DFT results

trigonal PtSn$_3$S$_7$Se in P3m1 by r2SCAN+rVV10 → m$_h$* (harmonic average over directions) 0.590 m₀
PdFe2Co in P-6m2 by revTPSS → magnetization M 1.91 μB per atom
CsCl-type LiAg by GGA-PBE → ρ 5.942 g/cm^3, average nearest-neighbour interatomic distance 2.752 Å, unit-cell parameter a 3.178 Å, ⟨d⟩ from the Ag site to its 8 NNs 2.752 Å [experimental value: density = 5.99 g/cm³ (CsCl type), a = 3.17 Å (β, cP2)]
PtV in P4/mmm by optB86b-vdW → V/N 14.0 A^3/atom [experimental value: volume = 14.08 Å³/atom (diffraction)]
low-cristobalite GaPO$_4$, +1.6% uniaxial deformation along [010], cell otherwise fixed by DFT-LDA → m$_h$* (harmonic average over directions) 3.357 m₀
tetragonal Ba$_2$SnTiO$_6$ in P4/mmm, external pressure of 4 GPa by GGA-PBEsol → V/N 13.0 A^3/atom
zinc-blende GeC in F-43m, +1.2% uniaxial strain along [111] by DFT-LDA (remark: doubtful: it includes the strain energy of another functional's geometry) → strain energy E$_s$ 8.523 meV per atom
monoclinic Ga$_3$AlN$_4$ in Cm by r²SCAN → m$_h$* (harmonic average over directions) 0.519 m₀